Computed values

[r²SCAN] tetratitanium heptaoxide in P-1, no. 2: spin moment of titanium = 0.30 μ_B
[B3LYP] titanium(II) bromide in P-3m1, no. 164 (remark: it relaxed far from the starting structure): spin moment of titanium = 1.64 μ_B
[optB86b-vdW] rhombohedral titanous fluoride: spin moment of titanium = 0.72 μ_B
[RPBE] orthorhombic TiPd martensite: spin moment of titanium = 0.00 μ_B
[PBEsol] B2 TiFe: spin moment of titanium = 0.00 μ_B, spin moment of iron = 0.00 μ_B
[vdW-DF-cx] B19 TiPt in Pmma: spin moment of titanium = 0.00 μ_B
[r²SCAN] Na2Ti2As2O in I4/mmm, no. 139: spin moment of titanium = 0.48 μ_B
[revTPSS] TiOBr in Pmmn (remark: it relaxed far from the starting structure): spin moment of titanium = 0.00 μ_B
[r²SCAN0] B2 TiCo in Pm-3m: spin moment of titanium = 0.56 μ_B, spin moment of cobalt = 1.91 μ_B
[r²SCAN0] perovskite YTiO3: spin moment of titanium = 0.69 μ_B; vs observed: ordered moment 0.753 μB (for Ti, 2 K, neutron powder diffraction)
[SCAN] TiRh in P4/mmm: spin moment of titanium = 0.00 μ_B
[r²SCAN0] Na2Ti2Sb2O in I4/mmm, no. 139: spin moment of titanium = 0.79 μ_B